NaCl-type barium telluride, neutral H at an interstitial site (Hᵢ), 32-atom supercell, Te-rich conditions / PBE (remark: doubtful: it includes the strain energy of another functional's geometry) / formation enthalpy: 1.47 eV
Ru3Cu3Al2 in R-3m, neutral Cu vacancy (next to 2 Cu and 6 Ru), 32-atom cell, from the pure elements / LDA / formation enthalpy: 1.26 eV
tetragonal sodium tetrathiostannate in P4̄2₁c, #114, (001)-oriented surface, 10.4-Å-thick slab / r²SCAN (remark: doubtful: it includes the strain energy of another functional's geometry) / E_surf: 0.43 J/m2
rhombohedral FePdSi₄ in R3̄m, #166, (112̄0)-oriented surface, 3.8-Å-thick slab / PBEsol / E_surf: 1.56 J/m2
2H-lead(II) iodide in P3̄m1, #164 / PET-MAD-S 1.6+D3(BJ) (machine-learned potential) / formation energy per atom: -1.00 eV per atom [lab value: formation enthalpy -175.5 kJ/mol (standard enthalpy quoted from a thermochemical table)]
monoclinic In₃Al₂GaSe₆ in Cm, #8 / PBE+D3(BJ) / volume per atom: 23.8 Å3/atom
trigonal HfZr₂N₃ in P3̄m1, #164, (101̄0)-oriented surface, 11.2-Å-thick slab / PBE / average nearest-neighbour interatomic distance: 2.181 Å / slab thickness d between the centres of the outermost atoms: 9.881 Å / shortest nearest-neighbor distance: 2.029 Å
tetragonal CuHf₂Sb₃ in P4̄m2, #115, neutral Hf vacancy (VHf), pure-element reservoirs, 24-atom supercell / PBE / formation enthalpy: 2.33 eV
monoclinic ZrTiGe₂Si₂ in C2, #5 / PBE (remark: doubtful: it includes the strain energy of another functional's geometry) / formation energy per atom: -0.47 eV per atom
LiCoF4 in P21/c, (010) surface, 9.6 Å film / PBE+U (remark: not the ground state) / ionisation energy: 8.80 eV
cubic indium(III) phosphide in F4̄3m, #216, (110)-oriented surface, 12.6-Å-thick slab / revTPSS (remark: doubtful: it includes the strain energy of another functional's geometry) / E_surf: 0.58 J/m2 [lab value: surface energy 0.86 J/m² ((110) face, fracture surface energy)]
FeCoNi, thin film exposing the (010) face, thickness ≈ 9 Å, indices referred to the ordered cell, Ru substituted for the outermost Fe / r²SCAN / density of states N(E) averaged over approximately E_F ± 0.2 eV: 1.060 states/eV per atom / spin polarisation of the electronic states near the Fermi level: -60.51 % / maximum local spin moment: 2.940 μB
tetragonal La₂PN in P4/mmm, #123 / PET-OMAD-S (machine-learned potential) / volume per atom: 23.0 Å3/atom
1T'-molybdenum ditelluride, atomically thin sheet, 2 ML / PBE+D3(BJ) / average nearest-neighbour interatomic distance: 2.732 Å / thickness between the outermost atoms: 10.76 Å / average interlayer spacing: 6.647 Å
Hf₂Pt₂SeS₇, atomically thin sheet / PW91 (remark: doubtful: it includes the strain energy of another functional's geometry) / alloy formation energy referenced to the corresponding HfPtSe₄ and HfPtS₄ sheets: -12.36 meV per atom
monoclinic W₂S₃Se in Cm, #8, atomically thin sheet, 3 ML / HSE06@PBE (remark: doubtful) / electron affinity χ: 4.49 eV
rhombohedral Zr₂CN in R3̄m, #166, (112̄0)-oriented surface, 4.9-Å-thick slab / MACE-MPA-0 (machine-learned potential) / E_surf: 3.02 J/m2
HfZrTi2Ge2Si6 in C2 / PET-OMat-S (machine-learned potential) / bulk elastic modulus: 124 GPa
rhombohedral Ti₄C₃ in R3̄m, #166, substitutional N on the C site (NC) (6-fold site), 1 out of 12 / PBE / density of states N(E) averaged over approximately E_F ± 0.4 eV: 0.602 states/eV per atom
InGaSSe, substitutional Ge on the Ga site (GeGa) in a sheet, 1 out of 9 / PBE (remark: doubtful) / workfunction: 4.92 eV
monoclinic TiNbAl₆ in C2/m, #12, substitutional Ga on the Al site (GaAl) (next to 8 Al, 1 Nb and 3 Ti), 1 out of 18 / PBEsol / substitutional energy: -0.02 eV
rhombohedral Hf₂PtNiSn₂ in R3m, #160 / PW91 / average electron effective mass: 0.79 m_0
Pt5AlP in P4/mmm, neutral Pt-on-Al antisite, 28-atom cell / PBEsol / density of states N(E) averaged over approximately E_F ± 0.4 eV: 0.421 states/eV per atom
hexagonal YMn₆Sn₂Si₂Ge₂ in P6/mmm, #191 / PBEsol / calculated band gap: 0.00 eV
trigonal Te in P3121, I substituting for Te, 1 in 27 / PBE (remark: doubtful: it includes the strain energy of another functional's geometry) / substitutional energy: 0.19 eV
tetragonal Ge₃Si in P4̄m2, #115, neutral Ge-on-Si antisite defect (GeSi), periodic cell with 32 atoms / r²SCAN / calculated largest energy gap near the Fermi level: 0.435 eV / calculated gap between the highest occupied and lowest unoccupied levels: 0.435 eV
orthorhombic MoAl₂ in Cmmm, #65 / PW91 / density of states N(E) averaged over approximately E_F ± 0.2 eV: 0.731 states/eV per atom
orthorhombic TaNb₃N₄ in Pmm2, #25, neutral C at an interstitial site (Cᵢ), pure-element reservoirs, 32-atom supercell / PET-OMAD-S (machine-learned potential) / formation enthalpy: 4.83 eV
rhombohedral SnSi₄C₅ in R3m, #160, substitutional Ge on the Si site (GeSi) (site 4 of 4), 1 out of 28 / HSE06@PBE / calculated largest energy gap near the Fermi level: 1.880 eV / calculated gap between the highest occupied and lowest unoccupied levels: 1.880 eV
Sb₂Se₂Te, atomically thin sheet, -1.5% in-plane biaxial strain / r²SCAN (remark: doubtful) / electron affinity χ: 4.53 eV
CaZrS3 in Pnma, (010) surface, 3.7 Å film / HSE06@PBE / calculated band gap: 3.42 eV
NbAsP in C2/m, (100) surface, 4.0 Å film / PBEsol / workfunction: 4.45 eV